{"compound": "GeS", "system": "sheet", "method": "GGA-PBE", "remark": "doubtful: it relaxed to a cell whose proportions differ from the given one's by over 8%", "valence band maximum below the vacuum level [eV]": 5.04}
{"compound": "MoSeTe", "space_group": "P-6m2", "system": "+1.5% biaxial strain in the (0001) plane, other dimensions held", "method": "PBE+rVV10L", "calculated Eg^dir [eV]": 0.562}
{"compound": "GaIn₂PAs₂", "space_group": "No. 156", "system": "+3% uniaxial strain along [0001], other dimensions held", "method": "GGA-PBEsol", "strain energy per atom [meV/atom]": 8.285, "σ (uniaxial, tension positive) [GPa]": 3.474}
{"compound": "Al₂Ga₄N₃P₃", "space_group": "No. 156", "system": "+2% biaxial strain in the (0001) plane, other dimensions held", "method": "GGA-PBEsol", "average nearest-neighbor distance [Å]": 2.081, "shortest Al nearest-neighbour distance [Å]": 1.891, "d_max from Al to its first coordination shell [Å]": 2.102}
{"compound": "HfTeSe", "system": "isolated sheet", "method": "RPBE", "conduction band minimum below the vacuum level [eV]": 4.61}
{"compound": "ZrO2", "space_group": "P42/nmc", "system": "-3% biaxial strain in the (100) plane", "method": "GGA-PBE", "average volume per atom [Å³/atom]": 11.1, "experiment": "unstrained ZrO2 (P42/nmc): volume 11.16 Å³/atom (diffraction)"}
{"compound": "wurtzite aluminium nitride", "system": "-1.6% uniaxial strain along [0001]", "method": "GW (G0W0@PBE)", "calculated Eg [eV]": 5.68, "experiment": "unstrained AlN (wurtzite, P63mc): band gap 6.2 eV (300 K, direct)"}
{"compound": "GaInS₂", "system": "isolated sheet", "method": "PW91", "remark": "doubtful", "hole effective mass (harmonic mean over directions) [m_0]": 2.439}
{"compound": "cubic perovskite caesium niobate", "method": "vdW-DF-cx", "average volume per atom [Å³/atom]": 13.9, "experiment": "CsNbO3 (P21/c): volume 18.67 Å³/atom (diffraction)"}
{"compound": "Ni₃Co₃Fe₂", "space_group": "No. 47", "method": "GGA-PBE", "magnetic moment [μB/atom]": 1.48}
{"compound": "α′-V₂NaO₅", "method": "LAK", "calculated Eg [eV]": 0.55, "experiment": "optical gap 0.9 eV (single crystal, 300 K, ellipsometry)"}
{"compound": "GeSiO4", "space_group": "C2", "system": "+0.75% biaxial strain in the (001) plane", "method": "GGA-PBEsol", "strain energy per atom [meV/atom]": 0.164, "half-trace of the in-plane stress tensor (compression negative) [GPa]": 0.457}